| formula | symmetry | system | theory | remark | result | observed |
|---|---|---|---|---|---|---|
| Sc₃GaAl₃N₇ | R3m, rhombohedral | +2% uniaxial strain along [1-100], other dimensions held | rSCAN | - | calculated smallest direct gap 2.267 eV | - |
| BaSi₇P₁₀ | P1, triclinic | +1.6% biaxial strain in the (001) plane | HSE06 hybrid DFT | - | calculated smallest direct gap 1.516 eV; energy relative to the unstrained cell 5.037 meV/atom; mean in-plane stress, positive in tension 2.209 GPa | - |
| Te₂PtS₆ | C2/m, monoclinic | +1.5% uniaxial strain along [010] | r2SCAN+D3(BJ) | - | calculated smallest direct gap 0.797 eV | - |
| BaCrO₄ | I4₁/a, tetragonal | at 2.5 GPa | HSE06 hybrid DFT | - | calculated smallest direct gap 4.196 eV; hole mass (harmonic mean over directions) 2.235 m_e | BaCrO4 (Pnma) at ambient pressure: band gap = 2.63 eV |
| monoclinic benzene (C₆H₆) | P2₁/c, monoclinic | at 4 GPa | HSE06+D3 | - | calculated smallest direct gap 5.122 eV | - |
| LiSc2BiO6 | R3 | -0.75% biaxial strain in the (0001) plane | HISS | - | calculated smallest direct gap 4.839 eV; hole mass (harmonic mean over directions) 1.846 m_e | - |
| AgZnNbO4 | I-4 | - | HSE06 hybrid DFT | - | calculated smallest direct gap 4.385 eV | - |
| K₄InBrCl₄ | Cm, monoclinic | -1.2% biaxial strain in the (001) plane | SOGGA | - | calculated smallest direct gap 3.140 eV | - |
| ordered Mg₀.₅Zn₁.₅PbTe₃ | Pmm2, orthorhombic | on the lattice of MgCd2Zn3Te6 | SCAN | - | calculated smallest direct gap 0.994 eV | - |
| β-KrF₂ | P4₂/mnm, tetragonal | at 4 GPa | B1WC | - | calculated smallest direct gap 4.879 eV | - |
| Na₂PbGe₂Te₄ | C2/m, monoclinic | - | r2SCAN meta-GGA | - | calculated smallest direct gap 0.988 eV | - |
| BaAl₂Hf₂O₈ | P3̄, trigonal | - | LAK | - | calculated smallest direct gap 4.571 eV | - |
| Cs₂SnCl₂At₂ | I4/mmm, tetragonal | at 0.5 GPa | HSE12 | - | calculated smallest direct gap 2.226 eV; hole mass (harmonic mean over directions) 0.304 m_e | - |
| Cu₂GeSe₃ | Cc, monoclinic | +1.2% shear strain between [100] and [010] | AM05 | doubtful: the gap is so narrow that the bands may be crossed or inverted | calculated smallest direct gap 0.101 eV | unstrained Cu2GeSe3 (Cc): band gap = 0.81 eV (300 K, optical absorption edge) |
| PbGeBr4 | C2 | - | HSE06 hybrid DFT | - | calculated smallest direct gap 3.354 eV | - |
| M'-LuTaO₄ | - | - | rSCAN | - | calculated smallest direct gap 4.896 eV | - |
| CaAu₂SiSe₄ | I222, orthorhombic | - | DD-r2SCANH | - | calculated smallest direct gap 3.230 eV | - |
| SrSbS₄ | P1̄, triclinic | -1.5% biaxial strain in the (001) plane | HSE06 hybrid DFT | - | calculated smallest direct gap 1.821 eV | - |
| Cs₂SnPbSe₆ | P1, triclinic | -2% biaxial strain in the (001) plane | HSE06 hybrid DFT | doubtful: it relaxed to a cell whose proportions differ from the given one's by over 8% | calculated smallest direct gap 1.445 eV; hole mass (harmonic mean over directions) 1.115 m_e; energy relative to the unstrained cell 2.221 meV/atom; mean in-plane stress, positive in tension -0.424 GPa | - |
| I2Br | C2 | -0.5% uniaxial strain along [100] | evGW0@r2SCAN | doubtful: the step to a band edge, which was taken from another method's bands, may not hold here | calculated smallest direct gap 3.064 eV | - |
| LiRhSe₂ | P3̄m1, trigonal | at 4 GPa | rMGGAC | - | calculated smallest direct gap 1.369 eV | - |
| Ga₄GeO₄ | Cmc2₁, orthorhombic | - | r2SCAN0 | - | calculated smallest direct gap 3.852 eV | - |
| ordered In₀.₂₅Ga₀.₃₇₅Al₀.₃₇₅Sb | P3m1, trigonal | - | r2SCANh | - | calculated smallest direct gap 0.755 eV | - |
| ordered Ba₀.₂₅Ca₀.₇₅GeO₃ | Pm, monoclinic | -1.2% biaxial strain in the (100) plane | HSE06 hybrid DFT | - | calculated smallest direct gap 3.154 eV | - |
| tetragonal YNbO4 | I41/a | at 8 GPa | r2SCAN meta-GGA | - | calculated smallest direct gap 4.532 eV | YNbO4 (monoclinic fergusonite, C2/c) at ambient pressure: band gap = 4.55 eV (powder, UV-vis diffuse reflectance) |
| SrSc₂S₃O | Cmc2₁, orthorhombic | +1.5% biaxial strain in the (001) plane | optB88-vdW | - | calculated smallest direct gap 1.306 eV | - |
| C₂₈H₁₄Cl₂N₄ | P1̄, triclinic | +1.5% biaxial strain in the (001) plane | CAM-B3LYP | doubtful: the k-mesh, or the interpolation on it, may be too coarse | calculated smallest direct gap 1.716 eV | - |
| BeHg₃S₄ | I4̄2m, tetragonal | - | HSE06 hybrid DFT | - | calculated smallest direct gap 1.401 eV; hole mass (harmonic mean over directions) 0.293 m_e | - |
| ordered In₀.₂Al₀.₈As₀.₈Sb₀.₂ | I4̄m2, tetragonal | +2.4% biaxial strain in the (001) plane, other dimensions held | HSE06 hybrid DFT | - | calculated smallest direct gap 1.472 eV; energy relative to the unstrained cell 13.01 meV/atom; mean in-plane stress, positive in tension 3.342 GPa | - |
| Na₂MgSnS₄ | I4̄2m, tetragonal | - | r2SCAN meta-GGA | - | calculated smallest direct gap 3.005 eV | - |
| ordered Cd₀.₅Zn₀.₅PbO₂ | Imm2, orthorhombic | at 5 GPa | GGA-PBEsol | - | calculated smallest direct gap 1.218 eV | - |
| NaCu₃Se₂ | R3̄m, rhombohedral | - | r2SCAN meta-GGA | doubtful: the gap is so narrow that the bands may be crossed or inverted | calculated smallest direct gap 0.196 eV | - |